In2SbBi [P4mm] was studied in PBE+D3(BJ), where its volume equals 28.4 Å³/atom.
GaBNAs [R3m] (external pressure of 2 GPa) was studied in PBEsol, where its volume equals 12.7 Å³/atom.
Within PET-OMat-S (machine-learned potential), TaIrSi2 [Pmn21] (+1.5% biaxial strain parallel to (001)) is found to have a volume of 14.7 Å³/atom.
Within PBEsol, PbSi3C2Ge2 [Cm] (+1% biaxial strain parallel to (001)) is found to have a volume of 18.1 Å³/atom.
sodium chloride (NaCl) (external pressure of 2 GPa) was studied in PET-OMat-S+D3(BJ) (machine-learned potential), where its volume equals 20.4 Å³/atom. In the lab, NaCl (Fm-3m) at ambient pressure shows a volume of 22.43 Å³/atom (298 K, diffraction).
Within MACE-MPA-0 (machine-learned potential), Mg3Hf2O7 [Cmc21] is found to have a volume of 11.6 Å³/atom.
In3P2As [I-4m2] was studied in vdW-DF2, where its volume equals 30.2 Å³/atom.
ordered Ge0.5Si0.5O2 [P21] (external pressure of 6 GPa) was studied in PBEsol, where its volume equals 11.9 Å³/atom.
Within PBE, Ru2GeSi [P21] is found to have a volume of 14.0 Å³/atom.
Within PBEsol, Ba2FeWO6 [Fm-3m] is found to have a volume of 13.2 Å³/atom. Experimentally, it has a volume of 13.46 Å³/atom (diffraction).
Within rev-vdW-DF2, ZnPb2SnO5 [P3m1] (+0.8% biaxial strain parallel to (0001)) is found to have a volume of 16.1 Å³/atom.
RuCo3NiSi10 [Cm] (+2% uniaxial strain along [010]) was studied in PBEsol, where its volume equals 13.1 Å³/atom.